Computed values

Calculations on FeBr2 (P-3m1) with r²SCAN yield a computed VBM–CBM gap of 0.47 eV.

With optB86b-vdW, we obtain for wurtzite InN a c33 of 213 GPa, a c44 of 45.9 GPa and a c66 of 52.3 GPa. Experimentally, InN (P63mc) has a C33 of 265 GPa (film, grazing-incidence inelastic x-ray scattering), a C44 of 55 GPa (film, grazing-incidence inelastic x-ray scattering) and a C66 of 58 GPa (film, grazing-incidence inelastic x-ray scattering).

Calculations on Pb5(PO4)3Cl (P63/m) with LDA (remark: of the electrons alone, at long wavelengths) yield an optical refractive index of 2.14 and a double refraction of 0.00446. Measurements on Pb5(PO4)3Cl (P63/m) find a refractive index of 2.058 (pyromorphite, at 589 nm) and a size of the birefringence of 0.011 (pyromorphite, at 589 nm).

Calculations on AlB2-type ZrB2 (P6/mmm) with rVV10 yield a c33 of 415 GPa, a c44 of 245 GPa and a c66 of 246 GPa. In experiments on it, the C33 is 436 GPa (hexagonal), the C44 is 248 GPa (hexagonal) and the C66 is 255.4 GPa (single crystal, 300 K, rectangular parallelepiped resonance).

With HSE06+D3, we obtain for zinc blende GaAs a highest Γ-point phonon frequency including LO-TO splitting of 303 cm⁻¹ and a LO phonon frequency at Γ of 303 cm⁻¹. When it is measured, the zone-centre LO phonon is 8.8 THz (single crystal, 298 K, intrinsic, coherent phonon reflectivity).

With r2SCAN with independent particles and r2SCAN's gap, we obtain for chalcopyrite CdSiAs2 (I-42d) (on the r2SCAN structure) an ε∞ of 11.6. Measurements on it find an electronic permittivity of 11.6 (in the basal plane).

With BLYP, we obtain for Al2CuO4 spinel a magnetization M of 0.14 μB per atom.

Calculations on Cr23C6 (Fm-3m) with BEEF-vdW yield a computed VBM–CBM gap of 0.00 eV. Measurements on it find a band gap of 0 eV (metallic, no gap).

With B3LYP, we obtain for SrCd2Sb2 (P-3m1) a computed minimum vertical gap between the valence and conduction bands of 0.76 eV.

Calculations on Cr2N (P-31m) with optB88-vdW yield an average volume per atom of 9.8 Å³ per atom. In experiments on it, the volume is 9.97 Å³/atom (diffraction).

With B3LYP, we obtain for Ga2EuSe4 (Fddd) a computed VBM–CBM gap of 2.56 eV.

Calculations on fluorapatite (Ca5P3O12F) with PBE yield a c33 of 165 GPa, a c44 of 30.9 GPa and a c66 of 44.8 GPa. In experiments on it, the C33 is 177 GPa (fluorapatite, 298 K), the C44 is 41.5 GPa (fluorapatite, single crystal, 298 K, natural crystal, ultrasonic pulse superposition) and the C66 is 49.5 GPa (fluorapatite, sonic velocity).

Calculations on CuSr2O2Br2 (I4/mmm) with revPBE+D3 yield a spin moment of copper of 0.00 μB.

With PBE+D3, we obtain for Na2In2GeS6 (Cc) a computed minimum vertical gap between the valence and conduction bands of 2.24 eV. In the lab, it shows a band gap of 3.17 eV (powder, 298 K, UV-vis diffuse reflectance).

Calculations on AuRbI3 (C2/m) with RPBE (remark: it relaxed far from the starting structure) yield an average volume per atom of 56.1 Å³ per atom. Experimentally, it has a volume of 40.85 Å³/atom (295 K, diffraction).

Calculations on Zn2PN3 (Cmc21) (on the r2SCAN structure) with PBEsol with ACBN0's U's yield a computed VBM–CBM gap of 4.04 eV. When it is measured, the band gap is 3.8 eV (powder, 295 K, diffuse reflectance).